{"formula": "Sc2SeTe", "sg": "P-6m2", "case": "uniaxial strain ∥ [0001]: +1.5%", "xc": "DFT (LDA)", "DOS near EF (about ±0.2 eV) [states/eV per atom]": 0.739, "Fermi-surface average of vF [10⁵ m/s]": 3.043, "σ (uniaxial, tension positive) [GPa]": 1.188}
{"formula": "GaAl3As4", "sg": "P3m1", "case": "on the lattice of InAl3As4", "xc": "DFT-r2SCAN", "remark": "without LO-TO splitting", "top zone-centre optical mode [cm-1]": 360}
{"formula": "CaCu4La", "sg": "Imm2", "xc": "DFT-r2SCAN", "calculated energy gap [eV]": 0.00}
{"formula": "TaV2N", "sg": "C2/m", "xc": "DFT-PBEsol", "enthalpy of formation [eV per atom]": -0.83}
{"formula": "Zn2Zr", "sg": "P6_3/mmc", "experiment": "Zn2Zr (Fd-3m): volume = 16.86 Å³/atom (diffraction)", "xc": "DFT-r2SCAN", "volume per atom [A^3/atom]": 16.8}
{"formula": "black P", "sg": "Cmce", "experiment": "volume = 19.03 Å³/atom (293 K, diffraction)", "xc": "DFT (LDA)", "volume per atom [A^3/atom]": 17.5}
{"formula": "Al2LiLu3", "sg": "P4/mmm", "xc": "DFT-PBEsol", "remark": "without LO-TO splitting", "top zone-centre optical mode [cm-1]": 317}
{"formula": "Al2P", "sg": "C2/m", "xc": "DFT (LDA)", "calculated energy gap [eV]": 0.00}